1. L12 FeNi3: PET-OMat-S (machine-learned potential) (remark: without LO-TO splitting) highest zone-center phonon 278 cm⁻¹
2. In3O6Ti (R3), +1.2% uniaxial strain parallel to [11-20]: GGA-PBEsol magnetic moment 0.04 μB per atom
3. HfO6Pb2Ti (R3m): r²SCAN (remark: doubtful: it includes the strain energy of another functional's geometry) energy relative to the P4mm structure 7.14 meV/atom
4. As5Ga4In (R3m), +1.6% uniaxial strain parallel to [1-100]: GGA-PBE mean transverse strain -0.350 %
5. PdSi3Ti2V2 (Pm), -1% uniaxial strain parallel to [001]: GGA-PBE density of states within about 0.2 eV of the Fermi level 0.771 states/eV per atom, energy relative to the unstrained cell 0.599 meV/atom, uniaxial stress, positive in tension -1.239 GPa
6. AsO4P (Pnma), (001) in-plane biaxial strain of -2.4%, no out-of-plane cell relaxation: rev-vdW-DF2 electron effective mass 1.10 electron masses
7. GdIn5Rh (P4/mmm): PET-OMat-S (machine-learned potential) volume 23.7 Å³ per atom
8. MnMoOsZr (I-4m2): r²SCAN magnetic moment 0.00 μB per atom
9. Fe2SSe (C222): r²SCAN calculated band gap 0.00 eV
10. O4SiSn (Pmn21): GGA-PBE calculated band gap 2.07 eV
11. wurtzite magnesium monoxide, (0001) in-plane biaxial strain of +2.25%: GGA-PBE energy relative to the unstrained cell 4.648 meV/atom, mean in-plane stress, positive in tension 1.499 GPa
12. hcp Ru (P63/mmc): WC (remark: doubtful) density of states at the Fermi level 0.798 states/eV per atom
13. La2O9Ti3Y (P-3m1): GGA-PBE lattice constant a 5.568 Å, lattice constant c 6.798 Å, density 5.953 g/cm³, mean distance to the nearest neighbour 2.118 Å, shortest distance from Ti to its first shell of neighbours 1.964 Å, longest distance from Ti to its first shell of neighbours 1.969 Å
14. Pb2BiNbO6 (Amm2), -3% biaxial strain in the (010) plane: GGA-PBE (remark: doubtful) electron effective mass 0.55 electron masses
15. Ge2NbO6Sc (Amm2), (001) in-plane biaxial strain of -2%: GGA-PBE volume 13.8 Å³ per atom
16. CdHgS2 (P4/mmm): PET-OMAD-S (machine-learned potential) formation energy -0.31 eV per atom
17. cesium thallium trichloride (Fm-3m), -1% uniaxial strain parallel to [110]: PET-OMAD-S (machine-learned potential) volume 33.5 Å³ per atom
18. hexagonal cadmium(II) telluride, (0001) in-plane biaxial strain of +2%: GGA-PBE hole mass (harmonic mean over directions) 0.127 m_e, energy relative to the unstrained cell 5.215 meV/atom, mean in-plane stress, positive in tension 1.257 GPa; vs lab value: unstrained CdTe (F-43m): hole mass = 0.72 mₑ (of the heavy hole)
19. tungsten(IV) telluride, sheet: GGA-PBEsol (remark: without LO-TO splitting) highest zone-center phonon 249 cm⁻¹
20. Zn5HgTe6 (P3m1): Stillinger-Weber (force field) lowest optical phonon at the zone centre (negative if imaginary) 23.76 cm⁻¹
21. CdMoO6Te, sheet: r²SCAN lattice constant a 5.278 Å, mean distance to the nearest neighbour 1.864 Å, height between the outermost atoms 7.825 Å
22. rhombohedral diindium trioxide: GGA-PBE formation energy -1.54 eV per atom; vs lab value: formation enthalpy = -925.92 kJ/mol (α, 298 K)
23. diamond (carbon), (110) in-plane biaxial strain of +1%: PBEsol+D3(BJ) volume 5.7 Å³ per atom; vs lab value: unstrained C (Fd-3m): volume = 5.67 Å³/atom (313 K, diffraction)
24. BaO6PbZr2 (Pmm2), -0.8% uniaxial strain parallel to [001]: GGA-PBE electron effective mass 0.69 electron masses
25. Mg2MnO6Ti (P4/mmm): PBE+U (remark: not the ground state; doubtful) density of states within about 0.2 eV of the Fermi level 0.122 states/eV per atom, spin polarisation near the Fermi level 16.02 %
26. AlAsIn3P3 (Pmmm): PET-MAD-S 1.6 (machine-learned potential) volume 20.2 Å³ per atom
27. Al3As3Mn6Ta (P-6m2), (0001) in-plane biaxial strain of -3.6%: MACE-MPA-0 (machine-learned potential) energy relative to the unstrained cell 23.15 meV/atom, mean in-plane stress, positive in tension -8.263 GPa
28. PtPdSe4 (P21/c), -1% biaxial strain in the (010) plane: GGA-PBEsol volume 21.5 Å³ per atom
29. ZrTaC2 (R-3m): PW91 density of states within about 0.2 eV of the Fermi level 0.282 states/eV per atom, mean Fermi velocity 7.268 10⁵ m/s
30. AgNbP2Se6 (C2): PBE+D3(BJ) volume 23.1 Å³ per atom
31. B3N4Sb (Pmm2): PBE+D3(BJ) volume 12.8 Å³ per atom
32. lead(II) hydride (Pnma): PBE0@PBE calculated band gap 1.95 eV